Crystal  Space group  Functional  Result  experimental value
Mg$_{2}$AsI$_{6}$Br  P$\bar{1}$  an independent-particle absorption spectrum (r2SCAN, shifted to HSE06's gap)  calculated offset of the absorption edge above E$_{g}$ 0.02 eV; refractive-index anisotropy at 589 nm 0.216; refractive index at a wavelength of 589 nm 2.38  -
karrooite (magnesium dititanate)  Cmcm  r²SCAN  volume 11 A^3/atom  volume = 11.37 Å³/atom (diffraction)
MgGa2SiAs4  I212121  r2SCAN+rVV10  magnetization M 0.0 Bohr magnetons per atom  -
silicon phosphide  R3m  HSE06 with spin-orbit coupling where it matters, over all directions  conduction-band effective mass 0.32 m_0  -